Computed values

Crystal & Symmetry & System & experimental value & Functional & Remark & Volume [Å³ per atom] \\
\hline
B$_4$AsP$_3$ & P$\bar{4}$3m, No. 215 & - & - & PBEsol & - & 12.0 \\
InAl$_5$GaP$_4$Sb$_3$ & Cm, No. 8 & - & - & PET-OMat-S+D3(BJ) (machine-learned potential) & - & 24.2 \\
ZrGeSb & P4/nmm & -1% uniaxial strain along [001] & - & HISS & - & 20.6 \\
Sb$_2$S$_5$ & C2/c, No. 15 & - & - & r²SCAN+D3(BJ)-ATM & - & 24.4 \\
VIr3 & Pm-3m & - & volume 13.85 Å³/atom (diffraction) & vdW-DF3-opt2 & - & 13.8 \\
Pd5AgSe & P4/mmm & - & - & r2SCAN & - & 16.2 \\
Ba$_2$IrO$_4$ & I4/mmm, No. 139 & under uniaxial strain of -0.5% in the [110] direction & - & TM & - & 15.3 \\
Sc$_3$Ir$_2$Ag & P4/mmm, No. 123 & - & - & r2SCAN & - & 17.7 \\
Ca4In & I4/m & - & - & r2SCAN & - & 37.1 \\
V$_3$Cr & Fm$\bar{3}$m, No. 225 & - & - & PBEsol & - & 12.4 \\
CdAs2 & P43212 & - & - & LDA & - & 26.4 \\
AuMnO$_2$ & C2/m, No. 12 & - & - & r2SCAN & not the ground state & 12.6 \\